First-principles data

Crystal; Symmetry; System; Functional; Remark; Result; measured
monoclinic Y₃Sc₂BN₆; Cm; -; SevenNet-0 (machine-learned potential); -; volume 13.0 Å³ per atom; -
NiSi; Pmmn; -; DFT (PBEsol); -; "DOS at E_F 0.274 states/eV per atom; ⟨v_F⟩ 5.923 10⁵ m/s"; -
monoclinic GaAl₂AsSb₂; Pm; [010]–[100] shear strain: +0.75%; DFT (PBE); -; "average nearest-neighbor distance ⟨d_NN⟩ 2.579 Å; minimum distance from As to its nearest neighbors 2.492 Å; longest As–X distance (X = first-shell neighbor) 2.578 Å"; -
trigonal ZrSSe; P3m1; lattice parameters set to SnSSe values; PBE+D3(BJ); -; calculated band gap 0.59 eV; unstrained ZrSSe (alloy, P-3m1): band gap 1.32 eV (optical absorption)
ZrMnP; Pnma; -; DFT (PBE); -; ΔE_f -1.06 eV atom⁻¹; -
orthorhombic Ag₆SnBi; Pmm2; -; DFT (PBE); -; "mass density 9.983 g/cm^3; average nearest-neighbor distance ⟨d_NN⟩ 2.974 Å; unit-cell edge length a 4.854 Å; length of lattice vector b 6.183 Å; unit cell dimension c 5.404 Å; average distance from the Sn site to its 12 nearest neighbors 3.052 Å"; -
monoclinic ZrPtS₂Se₂; Pm; -; r2SCAN0; -; calculated band gap 1.63 eV; -
orthorhombic AlSi₂Se₆; C222; -; DFT (PBEsol); -; "mass density 3.177 g/cm^3; average nearest-neighbor distance ⟨d_NN⟩ 2.295 Å; unit-cell edge length a 6.746 Å; length of lattice vector b 11.23 Å; unit cell dimension c 7.689 Å; average distance from the Se site to its 2 nearest neighbors 2.327 Å"; -
wurtzite CdSe; P63mc; +3% uniaxial strain along [0001]; DFT (PBEsol); -; lowest zone-center optical phonon frequency (negative if imaginary) 35.45 cm⁻¹; -
cubic IrCuAl; F4̄3m; -; PET-OMat-S (machine-learned potential); without LO-TO splitting; highest phonon wavenumber at q = 0 (without LO–TO splitting) 270 cm⁻¹; -
orthorhombic tungsten dioxydibromide; Pmma; +0.5% uniaxial strain parallel to [100]; rev-vdW-DF2; -; calculated E_g (direct) 0.668 eV; -
trigonal CuCo; P3̄m1; lattice parameters set to RhCo values; DFT (PBE); -; total magnetic moment per atom 0.00 μ_B/atom; -
orthorhombic Pb₃ZrSn₂O₉; Pmm2; +1% (001) biaxial strain; DFT (r2SCAN); doubtful; harmonic average of the effective mass of holes over crystal directions 1.714 mₑ; -
hexagonal InGaS₂; P6̄m2; +2% (0001) biaxial strain; PBE+D3; -; harmonic average of the effective mass of holes over crystal directions 0.257 mₑ; -
orthorhombic HfTiS₄; Cmmm; +3% (001) biaxial strain; DFT (PBE); -; "strain energy E_s 15.21 meV atom⁻¹; average in-plane stress (tensile positive) 3.826 GPa"; -
antifluorite Rb2Se; Fm-3m; -; SCAN; -; calculated band gap 2.15 eV; -